{"formula": "hcp Al", "sg": "P6_3/mmc", "xc": "PBE", "bulk modulus B [GPa]": 75, "experimental value": "Al (Fm-3m): bulk modulus 70 GPa"}
{"formula": "CdZn5S6", "sg": "R3m", "case": "uniaxial strain ∥ [0001]: +2%, transverse dimensions constant", "xc": "PBEsol", "electron band mass [mₑ]": 0.16}
{"formula": "ScNbO4", "sg": "Cmmm", "case": "+1.2% [100]/[001] shear strain", "xc": "PBE", "electron band mass [mₑ]": 0.84}
{"formula": "CdMg2O3", "sg": "I-4m2", "xc": "PET-OMat-S (machine-learned potential)", "cell volume per atom [Å3/atom]": 13.7}
{"formula": "AlInGa4P4As2", "sg": "Cm", "case": "-2% (100) biaxial strain", "xc": "PBEsol", "remark": "doubtful", "electron band mass [mₑ]": 0.30}
{"formula": "Ti3Al", "sg": "P6_3/mmc", "case": "-0.5% uniaxial strain parallel to [0001]", "xc": "r2SCAN+rVV10", "cell volume per atom [Å3/atom]": 16.4, "experimental value": "unstrained Ti3Al (P63/mmc): volume 16.72 Å³/atom (300 K, diffraction)"}
{"formula": "Ba2TiZrO6", "sg": "P4/mmm", "case": "at 1.5 gigapascals", "xc": "PBEsol", "lattice parameter along the a axis [angstrom]": 4.085, "lattice parameter c [angstrom]": 8.108, "density [g/cm3]": 6.256, "mean nearest-neighbor separation [angstrom]": 2.167, "minimum distance from Zr to its nearest neighbors [angstrom]": 2.043, "distance from zirconium to the furthest atom in its first coordination sphere [angstrom]": 2.115}
{"formula": "Mg2GeBr6", "case": "sheet", "xc": "PW91", "electron affinity [eV]": 3.49}
{"formula": "NaGaO2", "sg": "P6_3/mmc", "xc": "HSE06@PBE", "calculated energy band gap [eV]": 2.57}
{"formula": "In4Ga2As3Sb3", "sg": "Amm2", "case": "at 3 GPa", "xc": "r2SCAN+D3(BJ)", "density of electronic states g(E) within roughly 0.4 eV on either side of the Fermi level [states/eV per atom]": 0.268}
{"formula": "RuPt", "sg": "P-6m2", "case": "+1.5% (11-20) biaxial strain", "xc": "LDA", "density of electronic states g(E) within roughly 0.2 eV on either side of the Fermi level [states/eV per atom]": 1.448, "mean magnitude of the group velocity on the Fermi surface [10⁵ m/s]": 3.514}
{"formula": "ordered In0.5Ga0.5Se", "sg": "P6_3mc", "xc": "SevenNet-l3i5+D3(BJ) (machine-learned potential)", "remark": "without LO-TO splitting", "highest phonon wavenumber at q = 0 (without LO–TO splitting) [cm^-1]": 258}
{"formula": "AgPO3", "sg": "R-3c", "xc": "PBE", "remark": "doubtful", "density of electronic states g(E) within roughly 0.2 eV on either side of the Fermi level [states/eV per atom]": 0.197}
{"formula": "Nb6SiAs", "sg": "Pm-3", "xc": "WC", "remark": "doubtful: it includes the strain energy of another functional's geometry", "E_f [eV atom⁻¹]": -0.39}
{"formula": "Mg3SiGe2N6", "sg": "P31c", "xc": "PBEsol", "density [g/cm3]": 3.945, "mean nearest-neighbor separation [angstrom]": 1.820, "lattice parameter along the a axis [angstrom]": 5.487, "lattice parameter c [angstrom]": 10.67}
{"formula": "Mo3CrCN3", "sg": "Pm", "case": "at 6 gigapascals", "xc": "PBEsol", "density of electronic states g(E) within roughly 0.2 eV on either side of the Fermi level [states/eV per atom]": 0.506}
{"formula": "Y2ScInN4", "sg": "Cm", "case": "-2% biaxial strain in the (001) plane", "xc": "r²SCAN", "calculated smallest direct gap [eV]": 1.789}
{"formula": "Na2CuCl3", "sg": "P-3m1", "xc": "PBEsol", "calculated energy band gap [eV]": 1.65}
{"formula": "Rb5NaSe3", "sg": "P-62m", "xc": "HSE06", "calculated smallest direct gap [eV]": 1.879}
{"formula": "GdYPt2Pb2", "sg": "R3m", "xc": "PET-OMat-S (machine-learned potential)", "bulk modulus B [GPa]": 79}
{"formula": "MgCdGe2O6", "sg": "R3", "xc": "PET-OMAD-S (machine-learned potential)", "elastic constant C44 [GPa]": 53.58, "VRH Poisson's ratio": 0.306, "speed of sound (longitudinal, polycrystalline) [km/s]": 6.622, "polycrystalline shear wave velocity [km/s]": 3.502, "θD from the mean sound velocity [K]": 531.5}
{"formula": "SrHfO3", "sg": "Cmcm", "xc": "PBE", "remark": "doubtful: it includes the strain energy of another functional's geometry", "E − E(P4/mbm) [meV per atom]": -7.25}
{"formula": "PbSi2C2Sn", "sg": "Imm2", "xc": "PBEsol", "cell volume per atom [Å3/atom]": 18.3}
{"formula": "Ca3In2Sb4", "sg": "Pnnm", "xc": "PBEsol", "E_f [eV atom⁻¹]": -0.66}